Computed values

crystal & space group & system & experimental value & theory & remark & result \\
\hline
LiNaAg$_{2}$Se$_{2}$ & P-3m1, No. 164 & - & - & r2SCAN & - & hole mass (harmonic mean over directions) 0.202 m_e \\
ZnGa$_{2}$STe$_{2}$Se & P1, No. 1 & biaxially strained by +1.6% in the (100) plane, cell otherwise fixed & - & r2SCAN & - & energy relative to the unstrained cell 4.028 meV/atom; mean in-plane stress, positive in tension 1.456 GPa \\
YRuP & P-62m, No. 189 & - & - & r2SCAN & - & formation energy -1.2 eV/atom \\
Ta$_{2}$Os & P-3m1, No. 164 & - & - & SevenNet-l3i5 (machine-learned potential) & - & volume 17 Å³/atom \\
ordered AlAs$_{0.4}$P$_{0.6}$ & R3m, No. 160 & - & - & r2SCAN & - & volume 21 Å³/atom \\
L1₁-ordered PtCu & - & - & - & optB88-vdW & - & formation energy -0.2 eV/atom \\
ZrPbPtS$_{6}$ & P3m1, No. 156 & - & - & rVV10 & - & bulk modulus 43 GPa \\
TiMoCu & P4/nmm & +0.75% biaxial strain in the (100) plane & - & PET-MAD-S 1.6 (machine-learned potential) & - & volume 15 Å³/atom \\
Al$_{6}$As$_{5}$Sb & P-4m2, No. 115 & at a pressure of 3 GPa & - & r2SCAN & - & volume 23 Å³/atom \\
Ga$_{3}$B$_{2}$As$_{4}$Sb & R3m, No. 160 & - & - & EV93 & - & calculated band gap 0.0 eV \\
VPt3 & Pm-3m & - & - & vdW-DF-cx & - & calculated band gap 0.0 eV \\
H4SnP2F2 & C2/m & -3% biaxial strain in the (001) plane, other dimensions held & - & HSE06+D3(BJ) & - & calculated band gap 2.3 eV \\
Y3B2 & R-3m & - & - & HSE06+D3(BJ) & - & density of states within about 0.2 eV of the Fermi level 0.750 states/eV per atom \\
AgAlO2 & P63/mmc & - & volume 11.09 Å³/atom (diffraction) & GAM & - & volume 12 Å³/atom \\
PdNi$_{2}$AgSn$_{2}$ & Cmmm, No. 65 & biaxially strained by +1.6% in the (100) plane & - & PBEsol & - & calculated band gap 0.0 eV \\
Sr$_{3}$Ca$_{3}$Ga$_{4}$As$_{8}$ & C2, No. 5 & - & - & PET-MAD-S 1.6 (machine-learned potential) & - & volume 26 Å³/atom \\
CsRbMg$_{2}$P$_{2}$ & P4mm, No. 99 & - & - & PBEsol & - & elastic constant C13 13.69 GPa; elastic constant C33 26.14 GPa; elastic constant C44 12.62 GPa; Poisson's ratio (Hill average) 0.202; longitudinal speed of sound in a polycrystal 3.793 km/s; transverse speed of sound in a polycrystal 2.318 km/s \\
CuC$_{4}$N$_{2}$H$_{4}$Cl$_{2}$ & C2/m, No. 12 & at a pressure of 6 GPa & - & PBEsol+D3(BJ) & - & net magnetic moment 0.1 μB/atom \\
hexagonal Ti$_{3}$Sn & - & - & - & r2SCAN & - & lowest optical phonon at the zone centre (negative if imaginary) 80.62 cm⁻¹ \\
LiTiRhPb & F-43m, No. 216 & -0.5% strain applied along the [001] axis & - & PBEsol & - & lowest optical phonon at the zone centre (negative if imaginary) 164.8 cm⁻¹; mean electronic relative permittivity 22.77; long-wavelength refractive index (mean over directions) 4.772 \\
Li$_{2}$TlAsBr$_{6}$ & R-3, No. 148 & - & - & PBEsol & - & mean electron effective mass 0.58 m_e \\
MoPt$_{3}$Cu$_{2}$ & P4/mmm, No. 123 & - & - & PBEsol & - & calculated band gap 0.0 eV \\
CaSnAs$_{2}$O$_{8}$ & C2/m, No. 12 & - & - & HSE06 & - & formation energy -1.8 eV/atom \\
A15 Nb$_{3}$Sn & - & - & volume 18.49 Å³/atom (diffraction) & rev-vdW-DF2 & - & volume 19 Å³/atom \\
ScY$_{4}$N$_{5}$ & I4/m, No. 87 & - & - & PBEsol & doubtful: the gap is so narrow that the bands may be crossed or inverted & calculated band gap 0.1 eV \\
Mg$_{6}$Ga$_{3}$SiGe$_{2}$ & C2, No. 5 & - & - & PBEsol & - & volume 19 Å³/atom \\
In$_{2}$GaAl$_{2}$N$_{5}$ & I-4m2, No. 119 & - & - & r2SCAN & - & volume 13 Å³/atom \\
HfPb$_{2}$GeO$_{8}$ & Cmmm, No. 65 & - & - & PET-OMAD-S (machine-learned potential) & - & volume 12 Å³/atom \\
phi-AgIn$_{2}$ & I4/mcm, No. 140 & biaxially strained by -3% in the (001) plane, cell otherwise fixed & unstrained AgIn2 (C16, I4/mcm): band gap 0 eV (a metal, no gap) & LDA & - & calculated band gap 0.0 eV \\
In2B2N2SbAs & Cm & - & - & HSE06 & - & formation energy 0.1 eV/atom \\
Co$_{2}$PdSi$_{2}$ & P4/mbm, No. 127 & - & - & SevenNet-0 (machine-learned potential) & - & lowest optical phonon at the zone centre (negative if imaginary) 71.80 cm⁻¹ \\
Au$_{4}$SiP & R-3m, No. 166 & - & - & HSE06 & - & bulk modulus 120 GPa \\